DFT results

With PET-MAD-S 1.6 (machine-learned potential), we obtain for Si2SeO3 (C2) a G_Hill of 30.75 GPa, a Young's modulus (Voigt–Reuss–Hill average) of 69.14 GPa, a maximum phonon frequency at Γ (simulation cell) of 1048 cm^-1, an isotropic Poisson ratio (VRH) of 0.124, an aggregate compressional wave velocity VP of 4.997 km s⁻¹ and a transverse wave speed cT in a polycrystalline solid of 3.274 km s⁻¹. Calculations on InAuPd2 (No. 123) with PET-OMat-S (machine-learned potential) yield a G_Hill of 47.80 GPa, a Young's modulus (Voigt–Reuss–Hill average) of 128.3 GPa, an elastic stiffness c11 of 184.3 GPa, an elastic stiffness c12 of 104.0 GPa, an elastic stiffness c13 of 116.2 GPa and an elastic stiffness c33 of 179.5 GPa. Calculations on Ag2SrO2 (No. 164) with SevenNet-0 (machine-learned potential) yield a G_Hill of 26.26 GPa, a Young's modulus (Voigt–Reuss–Hill average) of 71.48 GPa, an elastic stiffness c11 of 126.4 GPa, an elastic stiffness c12 of 65.88 GPa, an elastic stiffness c13 of 70.12 GPa and an elastic stiffness c33 of 107.9 GPa. Calculations on Ti5VC3 (P31m) with PET-OMAD-S (machine-learned potential) (remark: doubtful: the cell is unstable against strain in DFT) yield a G_Hill of 66.44 GPa, a Young's modulus (Voigt–Reuss–Hill average) of 172.7 GPa, an elastic stiffness c11 of 332.5 GPa, an elastic stiffness c12 of 78.17 GPa, an elastic stiffness c13 of 53.66 GPa and an elastic stiffness c33 of 269.6 GPa. With rVV10, we obtain for CdSbSe3 (R-3) a G_Hill of 12.13 GPa, a Young's modulus (Voigt–Reuss–Hill average) of 31.93 GPa, an elastic stiffness c11 of 64.73 GPa, an elastic stiffness c12 of 26.96 GPa, an elastic stiffness c13 of 15.15 GPa and an elastic stiffness c33 of 34.18 GPa. With PET-OMAD-S (machine-learned potential), we obtain for RuIr7 (No. 187) a G_Hill of 183.7 GPa, a Young's modulus (Voigt–Reuss–Hill average) of 470.9 GPa, a maximum phonon frequency at Γ (simulation cell) of 217.1 cm^-1, an enthalpy of mixing ΔH_mix with respect to pure P63/mmc ruthenium and P63/mmc iridium of -22.74 meV atom⁻¹, an isotropic Poisson ratio (VRH) of 0.282 and an aggregate compressional wave velocity VP of 5.300 km s⁻¹. Calculations on Zn3CdSb4P4 (P1) with MACE-MPA-0 (machine-learned potential) yield a G_Hill of 15.35 GPa, a Young's modulus (Voigt–Reuss–Hill average) of 39.65 GPa, a maximum phonon frequency at Γ (simulation cell) of 329.7 cm^-1, an alloy formation enthalpy from the C2 parent compounds CdSbP and ZnSbP of 4.706 meV atom⁻¹, an isotropic Poisson ratio (VRH) of 0.292 and an aggregate compressional wave velocity VP of 3.190 km s⁻¹. With DFT-LDA, we obtain for ZnGa2GeO6 (P-3m1) a G_Hill of 48.90 GPa, a Young's modulus (Voigt–Reuss–Hill average) of 126.5 GPa, an elastic stiffness c11 of 270.8 GPa, an elastic stiffness c12 of 125.2 GPa, an elastic stiffness c13 of 51.09 GPa and an elastic stiffness c33 of 91.89 GPa. Calculations on A15 PtTa3 with MACE-MPA-0 (machine-learned potential) yield a G_Hill of 105.1 GPa, a Young's modulus (Voigt–Reuss–Hill average) of 282.9 GPa, an elastic stiffness c11 of 493.5 GPa, an elastic stiffness c12 of 210.5 GPa, an elastic stiffness c44 of 86.05 GPa and an isotropic Poisson ratio (VRH) of 0.345. Calculations on AgSe2O5 (No. 15) with SevenNet-0+D3(BJ) (machine-learned potential) yield a G_Hill of 9.14 GPa, a Young's modulus (Voigt–Reuss–Hill average) of 23.29 GPa and an isotropic Poisson ratio (VRH) of 0.274. Calculations on MnPbBr2I2 (No. 12) with HSE06+D3(BJ) yield a G_Hill of 10.54 GPa, a Young's modulus (Voigt–Reuss–Hill average) of 26.96 GPa, a maximum atom-resolved spin moment of 4.645 Bohr magnetons and an isotropic Poisson ratio (VRH) of 0.278. Calculations on SnGaPt4 (No. 123) with GGA-PBEsol yield a G_Hill of 37.63 GPa, a Young's modulus (Voigt–Reuss–Hill average) of 105.5 GPa, an elastic stiffness c11 of 214.7 GPa, an elastic stiffness c12 of 195.7 GPa, an elastic stiffness c13 of 157.9 GPa and an elastic stiffness c33 of 193.5 GPa. With GGA-PBEsol, we obtain for ordered Sc0.875Al0.125N (No. 65) a G_Hill of 162.4 GPa, a Young's modulus (Voigt–Reuss–Hill average) of 389.5 GPa, an isotropic Poisson ratio (VRH) of 0.199, an aggregate compressional wave velocity VP of 9.971 km s⁻¹, a transverse wave speed cT in a polycrystalline solid of 6.110 km s⁻¹ and a θD from the mean sound velocity of 907.8 K. Calculations on Mg2YZn4 (I4/mmm) with PET-OMAD-S (machine-learned potential) yield a G_Hill of 31.49 GPa, a Young's modulus (Voigt–Reuss–Hill average) of 80.68 GPa, an elastic stiffness c11 of 137.4 GPa, an elastic stiffness c12 of 28.96 GPa, an elastic stiffness c13 of 33.09 GPa and an elastic stiffness c33 of 94.14 GPa. With PET-OMAD-S (machine-learned potential), we obtain for LuY4 (I4/m) a G_Hill of 20.88 GPa, a Young's modulus (Voigt–Reuss–Hill average) of 53.09 GPa, an elastic stiffness c11 of 61.67 GPa, an elastic stiffness c12 of 24.56 GPa, an elastic stiffness c13 of 29.59 GPa and an elastic stiffness c33 of 57.40 GPa. Calculations on Pb6S3Se2Te (No. 12) with PET-MAD-S 1.6 (machine-learned potential) yield a G_Hill of 20.97 GPa, a Young's modulus (Voigt–Reuss–Hill average) of 53.21 GPa, an isotropic Poisson ratio (VRH) of 0.269, an aggregate compressional wave velocity VP of 2.933 km s⁻¹, a transverse wave speed cT in a polycrystalline solid of 1.649 km s⁻¹ and a θD from the mean sound velocity of 177.5 K. With PBEsol+D3(BJ), we obtain for ordered Cd0.25Hg0.75Se0.25Te0.75 (No. 38) a G_Hill of 12.66 GPa, a Young's modulus (Voigt–Reuss–Hill average) of 34.97 GPa, an isotropic Poisson ratio (VRH) of 0.381, an aggregate compressional wave velocity VP of 2.926 km s⁻¹, a transverse wave speed cT in a polycrystalline solid of 1.283 km s⁻¹ and a θD from the mean sound velocity of 136.2 K. Calculations on CuGaSe2 (P42/m) with GGA-PBEsol yield a G_Hill of 4.14 GPa, a Young's modulus (Voigt–Reuss–Hill average) of 10.98 GPa, an elastic stiffness c11 of 14.98 GPa, an elastic stiffness c12 of 7.11 GPa and an elastic stiffness c13 of 2.83 GPa. Calculations on NiMn2Cr (No. 225) with PET-OMat-S (machine-learned potential) yield a G_Hill of 47.14 GPa, a Young's modulus (Voigt–Reuss–Hill average) of 126.7 GPa, an elastic stiffness c11 of 156.0 GPa, an elastic stiffness c12 of 124.4 GPa, an elastic stiffness c44 of 94.02 GPa and an isotropic Poisson ratio (VRH) of 0.344. With PET-OMAD-S+D3(BJ) (machine-learned potential), we obtain for CdZn2BeTe4 (No. 111) a G_Hill of 23.31 GPa, a Young's modulus (Voigt–Reuss–Hill average) of 61.41 GPa, an elastic stiffness c11 of 76.98 GPa, an elastic stiffness c12 of 46.49 GPa, an elastic stiffness c13 of 45.56 GPa and an elastic stiffness c33 of 74.46 GPa. With MACE-MPA-0 (machine-learned potential), we obtain for Pt2Ta (No. 139) a G_Hill of 72.55 GPa, a Young's modulus (Voigt–Reuss–Hill average) of 199.2 GPa, an elastic stiffness c11 of 317.5 GPa, an elastic stiffness c12 of 290.7 GPa, an elastic stiffness c13 of 166.1 GPa and an elastic stiffness c33 of 466.0 GPa. With MACE-MPA-0 (machine-learned potential), we obtain for AlPt3Hf2 (No. 166) a G_Hill of 80.57 GPa, a Young's modulus (Voigt–Reuss–Hill average) of 210.9 GPa, an elastic stiffness c11 of 329.4 GPa, an elastic stiffness c12 of 115.7 GPa, an elastic stiffness c13 of 112.2 GPa and an elastic stiffness c33 of 318.7 GPa. Calculations on lithium hexafluorotitanate (Li2TiF6) (No. 162) with PET-MAD-S 1.6+D3(BJ) (machine-learned potential) yield a G_Hill of 45.91 GPa, a Young's modulus (Voigt–Reuss–Hill average) of 112.3 GPa, an elastic stiffness c11 of 115.4 GPa, an elastic stiffness c12 of 33.04 GPa, an elastic stiffness c13 of 44.14 GPa and an elastic stiffness c33 of 140.4 GPa. Measurements on FeSi (P213) at ambient pressure find a shear modulus of 116.5 GPa (ultrasonic interferometry with synchrotron X-rays) and a Young's modulus of 310 GPa. With PET-OMAD-S (machine-learned potential), we obtain for B2 iron monosilicide (at p = 12 GPa) a G_Hill of 151.6 GPa, a Young's modulus (Voigt–Reuss–Hill average) of 389.1 GPa, an elastic stiffness c11 of 465.9 GPa, an elastic stiffness c12 of 215.8 GPa, an elastic stiffness c44 of 172.4 GPa and an isotropic Poisson ratio (VRH) of 0.283. Calculations on In3As2 (No. 166) with PET-OMat-S (machine-learned potential) yield a G_Hill of 9.39 GPa, a Young's modulus (Voigt–Reuss–Hill average) of 26.26 GPa, an elastic stiffness c11 of 59.35 GPa, an elastic stiffness c12 of 31.03 GPa, an elastic stiffness c13 of 34.58 GPa and an elastic stiffness c33 of 72.40 GPa. With PET-OMat-S (machine-learned potential), we obtain for Ag2SrS2 (No. 164) a G_Hill of 22.25 GPa, a Young's modulus (Voigt–Reuss–Hill average) of 58.91 GPa, an elastic stiffness c11 of 92.06 GPa, an elastic stiffness c12 of 40.69 GPa, an elastic stiffness c13 of 37.44 GPa and an elastic stiffness c33 of 87.26 GPa. Calculations on Sc4CO (No. 10) with GGA-PBEsol yield a G_Hill of 31.65 GPa, a Young's modulus (Voigt–Reuss–Hill average) of 85.36 GPa, an isotropic Poisson ratio (VRH) of 0.348, an aggregate compressional wave velocity VP of 6.181 km s⁻¹, a transverse wave speed cT in a polycrystalline solid of 2.982 km s⁻¹ and a θD from the mean sound velocity of 394.7 K. With HSE, we obtain for La5TiIn2N2 (I4/mmm) a G_Hill of 47.67 GPa, a Young's modulus (Voigt–Reuss–Hill average) of 118.2 GPa, an elastic stiffness c11 of 119.5 GPa, an elastic stiffness c12 of 47.87 GPa, an elastic stiffness c13 of 51.32 GPa and an elastic stiffness c33 of 142.6 GPa. With SevenNet-l3i5 (machine-learned potential), we obtain for RbCd2BO3Br2 (R32) a G_Hill of 8.20 GPa, a Young's modulus (Voigt–Reuss–Hill average) of 21.76 GPa, an elastic stiffness c11 of 48.82 GPa, an elastic stiffness c12 of 19.99 GPa, an elastic stiffness c13 of 13.13 GPa and an elastic stiffness c33 of 20.01 GPa. With PET-OMat-S (machine-learned potential), we obtain for Cu2AuAgCa2Si4 (No. 21) a G_Hill of 42.85 GPa, a Young's modulus (Voigt–Reuss–Hill average) of 110.3 GPa, a maximum phonon frequency at Γ (simulation cell) of 432.5 cm^-1, an alloy formation enthalpy from the I-4m2 parent compounds CaAgCuSi2 and CaAuCuSi2 of 0.599 meV atom⁻¹, an isotropic Poisson ratio (VRH) of 0.287 and an aggregate compressional wave velocity VP of 4.965 km s⁻¹. With PET-OMAD-S (machine-learned potential), we obtain for Zn2Pt2AgLa (No. 66) a G_Hill of 47.67 GPa, a Young's modulus (Voigt–Reuss–Hill average) of 127.0 GPa, an isotropic Poisson ratio (VRH) of 0.332, an aggregate compressional wave velocity VP of 4.022 km s⁻¹, a transverse wave speed cT in a polycrystalline solid of 2.017 km s⁻¹ and a θD from the mean sound velocity of 256.4 K. When AlN (P63mc) is measured, the shear modulus is 126 GPa (ceramic, hot-pressed), the Poisson's ratio is 0.25 (ceramic, hot-pressed) and the Knoop hardness is 1230 kgf/mm² (100 g load). When AlN (hexagonal, P63mc) is measured, the Young's modulus is 350 GPa (ceramic, approximate). Calculations on aluminium nitride (AlN) (No. 160) with GGA-PBEsol yield a G_Hill of 119.6 GPa, a Young's modulus (Voigt–Reuss–Hill average) of 299.5 GPa, a relative energy vs. the wurtzite polymorph of 13.52 meV atom⁻¹, an isotropic Poisson ratio (VRH) of 0.253 and an empirically estimated Vickers hardness of 18.05 GPa.